{"formula": "cubic perovskite TlMnCl3", "sg": "Pm-3m", "xc": "B3LYP", "formation energy per atom [eV atom⁻¹]": -1.47}
{"formula": "kamiokite (Fe2Mo3O8)", "xc": "revPBE+D3", "remark": "D3 may have made this false", "cell volume per atom [Å3/atom]": 11.1, "experiment": "volume 11.16 Å³/atom (diffraction)"}